- In2S2Te (space group Immm): optB88-vdW volume 28.4 Å³ per atom
- Be3HgSTe3 (space group Amm2): GGA-PBEsol volume 22.7 Å³ per atom
- 10H-SiC (space group P3m1): GFN1-xTB (tight binding) volume 11.3 Å³ per atom; vs experiment: volume = 10.34 Å³/atom (diffraction)
- Ti5MoC4Si2 (space group P3m1): SevenNet-l3i5 (machine-learned potential) volume 12.1 Å³ per atom
- Ti2ZnGe (space group I4/mmm): HSE06 hybrid DFT volume 15.2 Å³ per atom
- cadmium indium tin arsenide CdIn2SnAs4 (space group I-42m): PET-OMAD-S (machine-learned potential) volume 28.2 Å³ per atom
- niobium tungsten molybdenum carbide Nb2WMoC4 (space group P3m1): r²SCAN+SOC volume 10.9 Å³ per atom
- Mg3BN3 (space group P63/mmc), -0.75% biaxial strain in the (0001) plane: MS1 volume 12.3 Å³ per atom; vs experiment: unstrained Mg3BN3 (P63/mmc): volume = 12.46 Å³/atom (diffraction)